According to PBEsol, tetragonal Cu₈Ga (space group I4/mmm) has a V/N of 11.6 Å³ per atom.

At the PBEsol level, Sr2NaAuO4 (space group P4/mmm) shows a θD from the mean sound velocity of 374.2 K.

At the rev-vdW-DF2 level, 3R-MoS2 (space group R3m) (+3% shear strain between [1-100] and [0001]) shows a hole effective mass (harmonic mean over directions) of 0.749 m₀, a strain-induced change in total energy of 1.004 meV atom⁻¹ and a shear stress σs of 0.631 GPa. In experiments on unstrained MoS2 (2H, P63/mmc), the hole mass is 0.8 m_e (in the basal plane, 20 K, ARPES).

At the WC level, tetragonal K₂MnCl₄Br₂ (space group I4/mmm) shows an electron band mass of 0.66 m₀.